First-principles data

Within DFT-PBEsol, CrMo3CN3 in Pm (at 1.5 GPa) is found to have a volume of 9.4 Å³ per atom.
cubic perovskite BiKO3 in Pm-3m was studied in DFT-PBEsol, where its density equals 6.550 g/cm³, its mean distance to the nearest neighbour equals 2.284 Å, its lattice constant a equals 4.218 Å and its mean distance from the K site to its 12 nearest neighbours equals 2.983 Å. In experiments on it, a = 4.229 Å (cubic perovskite, high-pressure synthesised).
Ni3Pt5Ge2Si6 in Pm (+2.25% uniaxial strain along [100]) was studied in PET-OMat-S (machine-learned potential), where its volume equals 14.7 Å³ per atom.
HgB2CGe in Pmn21 was studied in DFT-PBEsol, where its density of states within about 0.2 eV of the Fermi level equals 0.241 states/eV per atom.
α-Ta was studied in r2SCAN+SOC, where its density of states within about 0.2 eV of the Fermi level equals 1.273 states/eV per atom and its mean Fermi velocity equals 6.192 10⁵ m/s.
face-centered cubic Hf was studied in DFT-PBE (remark: doubtful), where its mean Fermi velocity equals 4.481 10⁵ m/s.
Within DFT-PBEsol, Mg2BVO6 in R3 is found to have a lattice constant a of 4.810 Å, a lattice constant c of 14.23 Å, a density of 3.604 g/cm³, a mean distance to the nearest neighbour of 1.647 Å, a shortest distance from V to its first shell of neighbours of 1.696 Å and a longest distance from V to its first shell of neighbours of 1.696 Å.
BiGa in Fm-3m was studied in vdW-DF-C09, where its density of states within about 0.2 eV of the Fermi level equals 0.582 states/eV per atom and its mean Fermi velocity equals 12.62 10⁵ m/s.
Cd2Mn6CN in P4/mmm was studied in DFT-PBE, where its lattice constant a equals 4.017 Å, its lattice constant c equals 8.060 Å, its density equals 7.411 g/cm³ and its mean distance to the nearest neighbour equals 2.174 Å.
Within MS2, PbFe2O4 in Ama2 (remark: not the ground state; doubtful: it includes the strain energy of another functional's geometry) is found to have a formation energy of -1.12 eV per atom.
Within DFT-PBEsol, hcp Sc in P6_3/mmc is found to have a density of states within about 0.2 eV of the Fermi level of 1.941 states/eV per atom, a Drude plasma energy (mean over directions) of 3.944 eV, a Drude plasma energy (in the basal plane) of 3.217 eV, a Drude plasma energy (along c) of 5.095 eV, a resistivity times mean free path, ρλ (mean over directions) of 8.708 10⁻¹⁶ Ω m² and a resistivity times mean free path, ρλ (in the basal plane) of 13.62 10⁻¹⁶ Ω m².
GaIn2P3 in P3m1 was studied in GFN1-xTB (tight binding), where its volume equals 24.9 Å³ per atom.
HfTiO4 in P-4m2 was studied in DFT-r2SCAN (remark: doubtful), where its mean electron effective mass equals 1.19 electron masses.
Within DFT-PBEsol, Co4Ir in I4/mmm (remark: doubtful) is found to have a lattice constant c of 17.05 Å.
A 2D form of MoWS3Se was studied in DFT (LDA) (remark: doubtful: it includes the strain energy of another functional's geometry), where its formation energy equals -0.93 eV per atom.
Bi2O2Te in R3m (at 2 GPa) was studied in HSE06@PBE, where its calculated band gap equals 0.58 eV.
Within DFT-PBE, rocksalt MgO (+0.8% biaxial strain in the (001) plane) is found to have a hole mass (harmonic mean over directions) of 0.862 m_e.
MgLu4Ni in F-43m was studied in DFT-PBE, where its formation energy equals -0.22 eV per atom.
Within DFT-PBEsol, GaScMgO4 in R3m (+1% uniaxial strain along [0001]) is found to have a volume of 11.3 Å³ per atom.
VTiHfN3 in I4mm was studied in MACE-MPA-0 (machine-learned potential), where its formation energy equals -1.55 eV per atom.
IrKNa2F6 in Fm-3m was studied in SevenNet-l3i5 (machine-learned potential), where its volume equals 17.8 Å³ per atom.
Sn2GeSe6 in P-31m (at 4.5 GPa) was studied in SevenNet-0+D3(BJ) (machine-learned potential), where its volume equals 22.3 Å³ per atom.
Within GFN1-xTB (tight binding), γ-CuI in F-43m is found to have a volume of 29.7 Å³ per atom. Measurements on CuI (F-43m) find a volume of 29.08 Å³/atom (diffraction).
arsenopyrite FeAsS (-3% biaxial strain in the (100) plane, other dimensions held) was studied in DFT (LDA), where its mean in-plane stress, positive in tension equals -17.16 GPa.